DFT results

C$_{4}$H$_{12}$Br$_{4}$CuN$_{2}$ (C2/c), pressure: 3 GPa / PBEsol+D3(BJ) / calculated E$_{gap}$ 0.34 eV
NbF4 (I4/mmm) / HSE / calculated E$_{gap}$ 0.00 eV
Ag$_{7}$Au (C2/m), cell parameters taken from Ag$_{7}$Cu / HISS / calculated E$_{gap}$ 0.00 eV
AgAlSe$_{2}$ (Pna2$_{1}$), cell parameters taken from AgAlS$_{2}$ / HSE (remark: doubtful: a control may not isolate what it is meant to, or may not be quite as described) / calculated E$_{gap}$ 2.97 eV; vs expt.: unstrained AgAlSe2 (I-42d): band gap 2.7 eV (powder, diffuse reflectance)
C$_{6}$H$_{8}$N$_{2}$O$_{2}$ (P2$_{1}$/c), pressure: 3 GPa / BEEF-vdW / calculated E$_{gap}$ 2.14 eV
InLuGe$_{2}$O$_{7}$ (C2/m) / HSE / calculated E$_{gap}$ 4.70 eV
AlB$_{4}$NP$_{4}$ (R3m), pressure: 10 GPa / HISS / calculated E$_{gap}$ 0.00 eV
tungstenite (WS$_{2}$) (P6$_{3}$/mmc) / r2SCAN+D3(BJ) / calculated E$_{gap}$ 1.12 eV; vs expt.: band gap 1.38 eV
V4TiC5 (R-3m), +2% biaxial strain in the (0001) plane / HSE / calculated E$_{gap}$ 0.00 eV
C3H9Br2IS (C2/c), at 4 GPa / HSE / calculated E$_{gap}$ 3.37 eV
SO$_{2}$ (P2$_{1}$), pressure: 1.5 GPa / CAM-B3LYP / calculated E$_{gap}$ 7.30 eV
HfZrMoTiO$_{8}$ (P222) / r2SCAN+D3(BJ) / calculated E$_{gap}$ 0.64 eV
Pb2CdSnTe4 (R3m), -1% uniaxial strain along [0001] / TASK / calculated E$_{gap}$ 0.70 eV
CsKMg$_{2}$BiSb (Aem2), cell parameters taken from RbKMg$_{2}$BiSb / M05-2X / calculated E$_{gap}$ 3.23 eV
YTaN$_{2}$O (Fmmm), cell parameters taken from LaTaN$_{2}$O / HSE / calculated E$_{gap}$ 1.86 eV; vs expt.: unstrained YTaN2O (alloy, Pnma): band gap 2.1 eV (diffuse reflectance)
CoPt4Zn (P4/mmm) / r²SCAN / calculated E$_{gap}$ 0.00 eV